RhNiAl2 (space group Cm); HSEsol; DOS within ~0.2 eV of E<sub>F</sub>: 0.276 states/eV per atom; average v<sub>F</sub>: 6.787 10⁵ m/s
Sr<sub>2</sub>Pd<sub>3</sub>In (space group R-3m, No. 166); DFT (r2SCAN); D<sub>calc</sub>: 7.688 g/cm3; average nearest-neighbor distance ⟨d<sub>NN</sub>⟩: 2.915 Å; unit cell dimension a: 5.891 Å; c: 13.14 Å; mean Sr-site bond distance (CN = 16): 3.390 Å
IrRhCdIn (space group F-43m, No. 216); DFT (r2SCAN); wavenumber of the lowest-lying optical phonon at the Brillouin zone centre (negative if imaginary): 133.9 cm⁻¹
Zn<sub>4</sub>AsPN<sub>6</sub> (space group Cm, No. 8), biaxial ε<sub>∥</sub> = -1%, (010) plane; DFT (PBEsol) (remark: without LO-TO splitting); highest-frequency Γ mode without LO–TO splitting: 945 cm⁻¹
Ag<sub>2</sub>HgGeTe<sub>2</sub>Se<sub>2</sub> (space group C2, No. 5); MACE-MPA-0 (machine-learned potential); bulk modulus B: 35 GPa
CaMg<sub>2</sub>Cd<sub>2</sub> (space group I4/mmm, No. 139), constrained to the CaMg<sub>2</sub>Zn<sub>2</sub> lattice; HSE12s; wavenumber of the lowest-lying optical phonon at the Brillouin zone centre (negative if imaginary): 76.91 cm⁻¹
CaWO4 (space group I41/a); PET-OMAD-S (machine-learned potential); Hill shear modulus: 27.65 GPa; modulus of elasticity (Hill average): 74.56 GPa; elastic tensor component C<sub>11</sub>: 142.2 GPa; elastic tensor component C<sub>12</sub>: 70.05 GPa; elastic tensor component C<sub>13</sub>: 47.19 GPa; elastic tensor component C<sub>33</sub>: 127.8 GPa [measured: shear modulus 37.18 GPa (tetragonal, 295 K, Hill average of single-crystal elastic constants), Young's modulus 96 GPa, C11 143 GPa (single crystal, 293 K), C12 55.4 GPa (single crystal, 293 K), C13 50.4 GPa (single crystal, 293 K), C33 135.6 GPa (4.2 K, ultrasound velocities)]
In2Ga3P3As2 (space group R3m), +1% biaxial strain in the (11-20) plane; MACE-MPA-0+D3(BJ) (machine-learned potential); wavenumber of the lowest-lying optical phonon at the Brillouin zone centre (negative if imaginary): 38.38 cm⁻¹